DFT results

We ran vdW-DF-cx on NdB6 (Pm-3m) and found that its formation energy per atom is -0.49 eV per atom. Experiment gives NdB6 (Pm-3m) a formation enthalpy of -0.484 eV per atom (at 298 K).
When CoP (Pnma) is calculated with B3LYP, the formation energy per atom is -0.24 eV per atom. When it is measured, the formation enthalpy is -0.757 eV/atom (298 K).
We ran PBEsol on Bi2MnTe4 (R-3m) and found that its formation energy per atom is -0.13 eV per atom.
We ran BEEF-vdW, with its ensemble's spread on hexagonal FeGe (P6/mmm) and found that its formation energy per atom is -0.05 eV per atom.
We ran PBEsol on high-temperature Ru2Ge3 and found that its formation energy per atom is -0.39 eV per atom.
We ran LDA on LiCaAlF6 (P-31c) and found that its formation energy per atom is -3.83 eV per atom.
We ran LAK on CuSO4·5H2O (P-1) and found that its formation energy per atom is -1.16 eV per atom. Experimentally, it has a formation enthalpy of -2279.7 kJ/mol for CuSO4(H2O)5, or -1.1251 eV/atom (chalcanthite, 298 K).
We ran HSEsol on Li2SO4·H2O (P2_1) and found that its formation energy per atom is -1.78 eV per atom. As measured, Li2SO4·H2O (P21) has a formation enthalpy of -1736 kJ/mol for Li2H2SO5, or -1.799 eV/atom (298.15 K, National Bureau of Standards evaluation of thermochemical measurements).
When cubic ZrO2 (Fm-3m) is calculated with LDA, the formation energy per atom is -3.79 eV per atom. In the lab, ZrO2 (phase not stated) shows a formation enthalpy of -1080 kJ/mol (298 K).
When BaZnP2O7 (P-1) is calculated with B3LYP, the formation energy per atom is -2.59 eV per atom.
When HgCr2Se4 (Fd-3m) is calculated with r²SCAN, the formation energy per atom is -0.71 eV per atom.
We ran vdW-DF3-opt2 on Ba2YGaTe5 (Cmc2_1) and found that its formation energy per atom is -1.34 eV per atom.
We ran r²SCAN on willemite (Zn2SiO4) and found that its formation energy per atom is -2.26 eV per atom. Measurements on it find a formation enthalpy of -1642 kJ/mol (trigonal).
We ran r2SCAN+rVV10 on CrB-type ScSi and found that its formation energy per atom is -0.89 eV per atom.
We ran PET-OMat (a learned potential that was trained on PBE), at its own relaxed structure and not DFT's on B2 RuGa (Pm-3m) and found that its formation energy per atom is -0.25 eV per atom. In experiments on RuGa (Pm-3m), the formation enthalpy is -70.8 kJ/mol (powder, high-temperature direct synthesis calorimetry).
When ferruccite (NaBF4) (Cmcm) is calculated with vdW-DF2, the formation energy per atom is -3.12 eV per atom. When it is measured, the formation enthalpy is -1843 kJ/mol (298 K, reaction calorimetry).